Simulation summary

- NbTi3N4 in No. 25: hybrid DFT (HSE06) theoretical band gap 0.0 eV
- AuPt4 in No. 87: EAM (force field) mean atomic volume 15 Å3/atom
- CdPb2I6 in No. 162, (0001) biaxial strain, ε∥ = -2.25%, ε⊥ = 0: r²SCAN+D3(BJ) lowest Γ-point phonon frequency excluding acoustic modes (imaginary reported as negative) 19.28 cm-1
- Na2LiInBr2Cl4 in P1: r²SCAN+D3(BJ)-ATM average electronic part of the relative permittivity 2.728, direction-averaged n(0) 1.651
- CdSbP in No. 156: r²SCAN+rVV10 electronic DOS in a window of about ±0.2 eV centered on the Fermi energy 0.331 states/eV per atom, arithmetic mean of the Voigt and Reuss shear moduli 28.07 GPa, Young's modulus E in the Hill approximation 72.87 GPa, C11 105.6 GPa, C12 30.32 GPa, C13 43.90 GPa
- AlSi5Mo2Ru4 in No. 139: r²SCAN+SOC mean atomic volume 13 Å3/atom
- SnGeSi4 in No. 156, uniaxial strain ε = -0.8% along [0001]: hybrid DFT (HSE06) (remark: doubtful) theoretical band gap 0.2 eV
- GeSiO4 in No. 65, -0.8% (010) biaxial strain: hybrid DFT (HSE06) theoretical Eg (direct) 5.479 eV
- In2Ge2Ga2TeSe5 in No. 38: PET-MAD-S 1.6 (machine-learned potential) heat of formation -0.3 eV/atom
- SnPb3S2Se2 in No. 65, P = 6 GPa: DFT (PBEsol) lowest Γ-point phonon frequency excluding acoustic modes (imaginary reported as negative) 31.04 cm-1
- V2NbSb in Ama2: DFT (PBEsol) Debye temperature from elastic wave velocities 425.8 K
- PtIr2 in No. 71, lattice parameters set to Ir2Ni values: LDA (VWN) electronic DOS in a window of about ±0.2 eV centered on the Fermi energy 0.989 states/eV per atom, mean carrier speed at the Fermi energy 5.534 10⁵ m/s
- In3B2AsSb4 in No. 160: SG4 heat of formation 0.4 eV/atom
- PbCl4 in No. 121, P = 6 GPa: PET-OMat-S+D3(BJ) (machine-learned potential) mean atomic volume 24 Å3/atom [experiment: PbCl4 (C2/c) at ambient pressure: volume 30.40 Å³/atom (150 K, diffraction)]
- ZnCd4SeTe4 in No. 119: vdW-DF theoretical Eg (direct) 0.493 eV
- ZrHfSn in P4/nmm: optB88-vdW mean atomic volume 23 Å3/atom
- AuCs2Br in No. 160: SCAN+rVV10 average electron effective mass 0.42 m0
- ZrNb2Si6 in C222: DFT (r2SCAN) electronic DOS in a window of about ±0.2 eV centered on the Fermi energy 0.215 states/eV per atom
- Ti2GeC in No. 166: hybrid DFT (HSE06) electronic DOS in a window of about ±0.2 eV centered on the Fermi energy 0.406 states/eV per atom, mean carrier speed at the Fermi energy 4.571 10⁵ m/s
- Ta5Zn in P-62m: PET-MAD-S 1.6 (machine-learned potential) lowest Γ-point phonon frequency excluding acoustic modes (imaginary reported as negative) 48.44 cm-1
- ScTiRu in P-62m: DFT (r2SCAN) (remark: doubtful) ρ(300 K) 252 μΩ cm
- Ti2CSi MAX phase, +1.5% (0001) biaxial strain: HISS mean atomic volume 13 Å3/atom
- Sr2BiSb2 in Immm, on the lattice of Ba2BiSb2: DFT (PBEsol) electronic DOS in a window of about ±0.2 eV centered on the Fermi energy 0.441 states/eV per atom
- Si3CSn2 in No. 44, (100) biaxial strain, ε∥ = +1.5%, ε⊥ = 0: PET-OMAD-S (machine-learned potential) lowest Γ-point phonon frequency excluding acoustic modes (imaginary reported as negative) 58.37 cm-1
- ZnNiNa2O4 in No. 10, uniaxial strain ε = -2.4% along [100]: PET-MAD-S 1.6 (machine-learned potential) (remark: without LO-TO splitting) highest optical phonon frequency at Γ 570 cm-1
- ZrMg3 in No. 123: DFT (PBEsol) ρ(300 K) 16 μΩ cm
- Mg2Ga2S5 in P-3m1: HSE06+D3 (remark: without LO-TO splitting) highest optical phonon frequency at Γ 478 cm-1
- SnS2 in No. 227, uniaxial strain ε = -1.2% along [001]: hybrid DFT (HSE06) theoretical band gap 2.1 eV [experiment: unstrained SnS2 (2H): band gap 2.18 eV]
- InRh2Mg in No. 225: rSCAN mean atomic volume 16 Å3/atom
- NdCsSe2 in No. 166, lattice parameters set to CsNdS2 values: DFT (PBEsol) mean nearest-neighbour distance 2.995 angstrom, average Se-site bond length (3 nearest neighbors) 2.859 angstrom
- Sn2CrTiO8 in No. 71: MS-B86bl total magnetic moment per atom 0.2 Bohr magnetons per atom
- Pb3HgS2Te2 in P3m1: DFT (r2SCAN) (remark: doubtful: the gap is so narrow that the bands may be inverted) hole effective mass mh* harmonically averaged over directions 0.592 m0